crystal, space group, system, observed, method, remark, result
Mg2ScTa, Pmm2, "Nb-for-Ta substitution (NbTa), 25% Nb-doped", -, GGA-PBEsol, -, lattice parameter a 2.902 Å; unit-cell edge length b 5.277 Å; unit-cell parameter c 5.258 Å; mean dopant–neighbour distance over the 12 closest atoms 3.053 Å; change in cell volume per atom 0.066 %
BN, P-6m2, -, "BN (zinc blende, F-43m): bulk modulus 395 GPa (single crystal, 295 K, x-ray diffraction in diamond anvil cell)", r2SCAN+rVV10, -, incompressibility 149 GPa
wurtzite MgO(11-20), P63mc, t_film = 9.9 Å, "MgO (phase not stated): surface energy 1.2 J/m² (single crystal, effective cleavage initiation energy, approximate mean, precracked and tested at 77 K, double-cantilever beam cleavage)", rigid-ion Morse (force field), -, surface energy per unit area 1.28 J m⁻²
Ti4Ni4SnGeSi2, Pm, -, -, GGA-PBEsol, -, density 6.745 g/cc; average nearest-neighbor distance 2.408 Å; lattice parameter a 6.285 Å; unit-cell edge length b 3.723 Å; unit-cell parameter c 7.090 Å; β angle of the conventional unit cell 90.58 degrees
MgZnO2, Pmmn, "Na substituting for Mg (site 2 of 2), 25% Na", -, r2SCAN+rVV10, -, total spin moment per cell 0.998 μ_B; maximum site-projected spin moment 0.166 μ_B
HgMgTe2, R3m, "(11-20) surface, 6.9 Å film", -, HSE06@PBE, -, computed band gap 1.98 eV
Ga2AlPAs2, P3m1, "Si-for-Ga substitution (SiGa) (next to 4 As), 12.5% Si-doped", -, WC, -, computed widest band gap in the vicinity of the Fermi level 0.880 eV; computed highest occupied to lowest unoccupied eigenvalue gap 0.000 eV
HfSnO4, Cmmm, "neutral Sn vacancy, 24-atom cell, from the pure elements", -, PET-OMat-S (machine-learned potential), -, E_f 11.45 eV
VMoAs2(10-10), P-3m1, t_film = 11.4 Å, -, DFT-LDA, -, electronic DOS in a window of about ±0.2 eV centered on the Fermi energy 0.798 states/eV per atom
In3GaAs2Sb2, P3m1, -, -, GGA-PBE, -, density 5.335 g/cc; average nearest-neighbor distance 2.665 Å; lattice parameter a 4.448 Å; unit-cell parameter c 14.67 Å; average bond length from Ga to its 4 closest atoms 2.666 Å; average bond length from In to its 4 closest atoms 2.757 Å
beta-Ga2O3, C2/m, -, "volume 10.44 Å³/atom (273 K, diffraction)", PET-OMat-S (machine-learned potential), -, V/N 11.0 A^3/atom
ZrSnS2Se2, P2/m, "2D form, 2 monolayers", -, DFT-LDA, -, WF 6.26 eV
Sr3ZrHf2O9, Cmmm, -, -, GGA-PBEsol, doubtful, hole effective mass m_h* harmonically averaged over directions 1.218 m_e
Ti5NbN6, C2/m, -, -, PET-OMAD-S (machine-learned potential), -, incompressibility 274 GPa
HfSi, -, "film, in (001) orientation,, thickness ≈ 8 Å", -, GGA-PBE, -, electronic DOS in a window of about ±0.2 eV centered on the Fermi energy 0.757 states/eV per atom
LaY2LuO6, P3m1, "Hf-for-Y substitution (HfY) (4-fold site), substitution level 1/6", -, GGA-PBEsol, doubtful, total spin moment per cell 0.116 μ_B; maximum site-projected spin moment 0.023 μ_B
GaVSe4, I-4, -, -, r²SCAN, -, ΔE_f -0.58 eV per atom
Li2ClBr(11-20), P3m1, t_film = 8.0 Å, -, PET-MAD-S 1.6 (machine-learned potential), -, surface energy per unit area 0.21 J m⁻²
PNbO4, Pna21, -, -, DFT-LDA, -, electron effective mass m* 0.81 m_e
GeHfSn2O8, P-4m2, -, -, GGA-PBEsol, -, density 3.172 g/cc; average nearest-neighbor distance 1.840 Å; lattice parameter a 6.105 Å; unit-cell parameter c 8.659 Å; average bond length from Hf to its 4 closest atoms 1.915 Å; average bond length from Sn to its 4 closest atoms 1.921 Å
TiO2, P3221, "(10-11) surface, 7.8 Å film", TiO2 (phase not stated): electron affinity 4 eV, DFT-LDA, -, electron affinity 4.82 eV
TlAg2I3, Cmcm, "Cl-for-I substitution (ClI) (2-fold site), substitution level 1/12", -, PW91, doubtful: it includes the strain energy of another functional's geometry, substitutional energy -0.29 eV
Pt2Al3(10-10), P-3m1, t_film = 10.9 Å, -, GGA-PBE, -, electronic DOS in a window of about ±0.2 eV centered on the Fermi energy 0.288 states/eV per atom
Mo3S4Te2, Cm, -, -, PBE+D3(BJ), -, lattice parameter a 12.77 Å; unit-cell edge length b 3.268 Å; unit-cell parameter c 9.879 Å; density 6.391 g/cc; average nearest-neighbor distance 2.467 Å; β angle of the conventional unit cell 122.2 degrees